{"compound": "LaFeIrAsP", "space_group": "C222", "method": "PET-OMat-S (machine-learned potential)", "mean atomic volume [A^3/atom]": 18.1}
{"compound": "Cr2AlC", "space_group": "R3m", "method": "rMS-RPBEl", "mean atomic volume [A^3/atom]": 11.0}
{"compound": "ordered IrIn0.2Al0.8", "space_group": "P4/mmm", "method": "GGA-PBEsol", "mean atomic volume [A^3/atom]": 14.0}
{"compound": "Sr4AgCu3", "space_group": "Pmm2", "system": "+0.5% uniaxial strain parallel to [100]", "method": "r²SCAN", "mean atomic volume [A^3/atom]": 29.2}
{"compound": "ordered ZnGa0.5Al0.5", "space_group": "C2/m", "system": "under biaxial strain of -1.2% in the (001) plane", "method": "HSE06", "remark": "doubtful: it relaxed to a cell whose proportions differ from the given one's by over 8%", "mean atomic volume [A^3/atom]": 15.9}
{"compound": "Pt3Ni4", "space_group": "R3", "method": "r²SCAN", "mean atomic volume [A^3/atom]": 12.9}
{"compound": "Mg4Au3Ga", "space_group": "R-3m", "method": "r²SCAN", "mean atomic volume [A^3/atom]": 17.6}
{"compound": "Pb3ZnTaNbO9", "space_group": "P3m1", "method": "HSE06", "mean atomic volume [A^3/atom]": 13.5}
{"compound": "HfRuSi", "space_group": "P-62m", "method": "PET-MAD-S 1.6 (machine-learned potential)", "mean atomic volume [A^3/atom]": 15.5}
{"compound": "Ti6CrNi5", "space_group": "Cmmm", "method": "HSE06", "mean atomic volume [A^3/atom]": 13.5}
{"compound": "VCu8", "space_group": "I4/mmm", "method": "r²SCAN", "mean atomic volume [A^3/atom]": 12.0}
{"compound": "RuIn2", "space_group": "P4/mmm", "method": "PET-MAD-S 1.6 (machine-learned potential)", "mean atomic volume [A^3/atom]": 21.3}
{"compound": "ErPt3", "space_group": "Pm-3m", "method": "OFR2", "mean atomic volume [A^3/atom]": 16.7, "measured": "volume = 16.63 Å³/atom (diffraction)"}
{"compound": "PdAl2", "space_group": "Fm-3m", "system": "external pressure of 16 GPa", "method": "LDA", "mean atomic volume [A^3/atom]": 15.1}
{"compound": "LaAuGa2Al4", "space_group": "P4/mmm", "method": "MACE-MPA-0 (machine-learned potential)", "mean atomic volume [A^3/atom]": 19.7}
{"compound": "SbNbO4", "space_group": "Cmc21", "method": "PET-OMAD-S (machine-learned potential)", "mean atomic volume [A^3/atom]": 13.8, "measured": "SbNbO4 (Pna21): volume = 13.47 Å³/atom (diffraction)"}
{"compound": "Na2CrO4", "space_group": "R-3", "system": "under biaxial strain of +1% in the (0001) plane", "method": "r²SCAN", "mean atomic volume [A^3/atom]": 15.1, "measured": "unstrained Na2CrO4 (Cmcm): volume = 13.84 Å³/atom (diffraction)"}
{"compound": "InAgTeSe", "space_group": "P2/m", "method": "r²SCAN", "mean atomic volume [A^3/atom]": 25.9}
{"compound": "In2AlP3", "space_group": "I4/mmm", "method": "GGA-PBEsol", "mean atomic volume [A^3/atom]": 19.0}
{"compound": "Hg3PbTe4", "space_group": "P-43m", "method": "MACE-MPA-0 (machine-learned potential)", "mean atomic volume [A^3/atom]": 40.2}
{"compound": "Ta4Al23", "space_group": "P6_3/mmc", "method": "r2SCAN+rVV10", "mean atomic volume [A^3/atom]": 17.0}
{"compound": "Ba2InMnO5", "space_group": "Ima2", "method": "PBE+U", "mean atomic volume [A^3/atom]": 16.1}
{"compound": "Ag2AuCu5", "space_group": "Imma", "method": "GGA-PBEsol", "mean atomic volume [A^3/atom]": 13.4}
{"compound": "Li5HF4", "space_group": "R-3m", "system": "under biaxial strain of +4.5% in the (0001) plane", "method": "PET-MAD-S 1.6+D3(BJ) (machine-learned potential)", "mean atomic volume [A^3/atom]": 8.4}
{"compound": "Ge2H6Zn", "space_group": "P2_1/c", "method": "PET-OMAD-S+D3(BJ) (machine-learned potential)", "mean atomic volume [A^3/atom]": 11.5}
{"compound": "Mo3GeSi5", "space_group": "I4mm", "system": "under biaxial strain of +1% in the (110) plane", "method": "GGA-PBEsol", "mean atomic volume [A^3/atom]": 13.8}
{"compound": "Y2SiSe", "space_group": "R-3m", "method": "TM", "mean atomic volume [A^3/atom]": 24.2}
{"compound": "TiMo2Si3C6", "space_group": "P3m1", "method": "PET-OMat-S (machine-learned potential)", "mean atomic volume [A^3/atom]": 11.7}
{"compound": "Ti2Al2C3", "space_group": "C2/m", "method": "r²SCAN", "mean atomic volume [A^3/atom]": 11.3}
{"compound": "CaLa3Te4", "space_group": "Cmmm", "method": "GGA-PBEsol", "mean atomic volume [A^3/atom]": 32.2}
{"compound": "ordered ScIn0.5Ga0.5O3", "space_group": "R3", "method": "r²SCAN", "mean atomic volume [A^3/atom]": 11.5}
{"compound": "ScCu2Zn", "space_group": "Pm-3m", "method": "PET-OMAD-S (machine-learned potential)", "mean atomic volume [A^3/atom]": 14.4}